First-principles data

Crystal  Space group  System  Functional  Remark  Result  experiment
cubic TiCdO3  -  -  DFT (PBE)  -  density of states within about 0.2 eV of the Fermi energy 0.021 states/eV per atom  -
scandium indium nitride (Sc2InN3)  No. 139  ε_[110] = +1.5%, uniaxial  r2SCAN meta-GGA  -  strain energy 2.189 meV per atom; uniaxial normal stress (compression negative) 4.062 GPa  -
anatase-type SnO2  I41/amd  -  DFT (PBEsol)  doubtful  atomic volume 13.7 Å3/atom  SnO2 (P42/mnm): volume 11.92 Å³/atom (diffraction)
ordered ScIn0.5Ga0.5O3  No. 146  (0001) plane strained biaxially by +1.5%  PW91  -  computed min. direct gap 2.994 eV  -
MgCd2HgTe4  Amm2  -  DFT (PBE)  -  atomic volume 35.9 Å3/atom  -
lead cadmium selenide (PbCdSe2)  No. 156  -  DFT (PBE)  -  computed electronic band gap 0.99 eV  -
gamma-CuTi  No. 129  at 6 gigapascals  DFT (PBEsol)  -  density of states within about 0.2 eV of the Fermi energy 0.574 states/eV per atom; average band velocity magnitude at EF 3.927 10⁵ m/s; melting temperature Tm 1314 K  CuTi (P4/nmm) at ambient pressure: melting point 982 °C, or 1255 K
barium zirconium tin oxide (Ba3ZrSn2O9)  No. 123  (001) plane strained biaxially by +2.4%  rigid-ion Morse (force field)  -  atomic volume 14.8 Å3/atom  -
Ti2Ru4PtAl3 intermetallic  No. 160  ε_[0001] = -3%, uniaxial  PET-OMat-S (machine-learned potential)  -  atomic volume 13.9 Å3/atom  -
Na2GeO3  No. 36  at 5 gigapascals  r2SCAN meta-GGA  -  hole eff. mass (directional harmonic avg.) 3.234 m_0  -
BaCa2F6  P-3m1  -0.8% biaxial strain in the (0001) plane  DFT (PBEsol)  -  atomic volume 15.3 Å3/atom  -
Mg5S4Se  R3m  -  PET-MAD-S 1.6 (machine-learned potential)  -  ΔEf -1.63 eV atom⁻¹  -
barium strontium vanadium oxide (Ba3SrV2O9)  No. 194  -  r2SCAN meta-GGA  -  net magnetization 0.00 μ_B/atom  -
B1 AlN  -  ε_[111] = +2%, uniaxial  B3LYP  -  computed electronic band gap 6.04 eV  unstrained AlN (P63mc): band gap 5.9 eV
NaSnP  P63mc  +1% biaxial strain in the (10-10) plane  HSE06 hybrid DFT  -  computed min. direct gap 1.609 eV  -
In5GaBi6 intermetallic  No. 115  -  DFT (PBEsol)  without LO-TO splitting  top zone-centre optical mode 127 cm-1  -
strontium zirconium selenide (SrZrSe3)  No. 194  at 0.5 gigapascals  DFT (PBEsol)  -  computed electronic band gap 0.00 eV  -
AlBN2  P-6m2  at 2 GPa  GW (G0W0@LDA)  -  computed electronic band gap 3.49 eV  -
hafnium platinum sulfide (HfPtS4)  No. 10  -  DFT-LDA  doubtful: it includes the strain energy of another functional's geometry  ΔEf -1.08 eV atom⁻¹  -
HgBa2CuO4  P4/mmm  +3% biaxial strain in the (001) plane  DFT (PBEsol)  -  atomic volume 18.5 Å3/atom  -
zinc blende CuCl  -  initialized as B3 (zinc blende)  PET-MAD-S 1.6 (machine-learned potential)  -  atomic volume 19.1 Å3/atom  volume 19.90 Å³/atom (diffraction)
TiMo intermetallic  No. 65  ε_[001] = +2%, uniaxial  MACE-MPA-0 (machine-learned potential)  -  strain energy 3.415 meV per atom; uniaxial normal stress (compression negative) 3.418 GPa  -
titanium aluminum nitride (TiAlN2)  No. 115  -  DFT-LDA  -  density of states within about 0.2 eV of the Fermi energy 0.560 states/eV per atom; average band velocity magnitude at EF 3.078 10⁵ m/s  -
Zr5C2O3  No. 166  -  MACE-MPA-0 (machine-learned potential)  without LO-TO splitting  top zone-centre optical mode 553 cm-1  -